Simulation summary

Formula	Symmetry	observed	Method	Remark	Bulk modulus [GPa]
AlIn2GaP4	Pm	-	r2SCAN meta-GGA	-	78
Ta2NbC3	P-3m1	-	PET-OMAD-S (machine-learned potential)	-	296
In3GaSb2P2	Cmm2	-	r2SCAN meta-GGA	-	56
ordered In0.75Ga0.25P	P-43m	-	PET-MAD-S 1.6+D3(BJ) (machine-learned potential)	-	70
Li2GaPTe	P4/mmm	-	GGA-PBE	-	40
ordered GaSb0.5P0.5	P-4m2	-	GGA-PBEsol	-	65
YInScAlO6	R3	-	MACE-MPA-0 (machine-learned potential)	-	155
TiMo4	Fmmm	-	EAM (force field)	-	218
CaLa	Pm-3m	-	GGA-PBEsol	-	25
ordered Ta0.5Nb0.5Te4	P422	-	GGA-PBE	-	33
Zn3Cd5S4Se2Te2	Cm	-	Stillinger-Weber (force field)	-	64
Sn2GeSeTe2	P3m1	-	GGA-PBEsol	-	44
Hf3Nb5C8	Amm2	-	PET-MAD-S 1.6 (machine-learned potential)	-	264
ordered Ga0.5Al0.5Bi	P3m1	-	SevenNet-l3i5 (machine-learned potential)	-	39
GaSb	-	bulk modulus = 56 GPa (zincblende)	PET-MAD-S 1.6 (machine-learned potential)	-	49
Sc2AlBP4	Cm	-	PET-OMat-S (machine-learned potential)	-	75
Rb2Bi2Al2O7	P-3m1	-	SevenNet-0 (machine-learned potential)	-	36
rock-salt ScN	Fm-3m	bulk modulus = 221 GPa (powder, synchrotron XRD in a diamond anvil cell to 53.9 GPa)	vdW-DF2	-	176
Nb	-	bulk modulus = 163.78 GPa (298 K)	GGA-PBE	-	170
K4Mg3NiF12	Im-3m	-	PET-OMat-S+D3(BJ) (machine-learned potential)	-	73
Ni2CuTe4	Fd-3m	-	MACE-MPA-0 (machine-learned potential)	-	64
In2TeS	P3m1	-	PET-OMat-S+D3(BJ) (machine-learned potential)	-	28
LiCuHf2Se5	Cmcm	-	MACE-MPA-0+D3(BJ) (machine-learned potential)	-	47
Ga3BP4	P-43m	-	PET-MAD-S 1.6 (machine-learned potential)	-	95
Mg2Hg2SeTe3	Pm	-	PET-OMAD-S (machine-learned potential)	-	38
HfZr2TiN4	P4/mmm	-	GGA-PBE	-	258
LaPd2Zn	P6_3/mmc	-	GGA-PBEsol	-	96
In2GaSb3	P3m1	-	GGA-PBEsol	-	46
SnGeTi2O8	Pmmm	-	r2SCAN meta-GGA	-	229
In3P2Sb	Pm	-	PET-OMat-S (machine-learned potential)	-	47
β-Co	-	bulk modulus = 187 GPa (fcc)	optB88-vdW	-	216
NbPt2Al3	Pmc21	-	MACE-MPA-0 (machine-learned potential)	doubtful: it relaxed to a cell whose proportions differ from the given one's by over 8%	156